Calculations on Ni (Fm-3m) with rSCAN yield a volume of 10.5 Å³/atom. Experimentally, it has a volume of 10.94 Å³/atom (293 K, diffraction). Calculations on Ho9V4Ge (P6_3/mmc, No. 194) with DFT (PBE) yield a volume of 25.1 Å³/atom.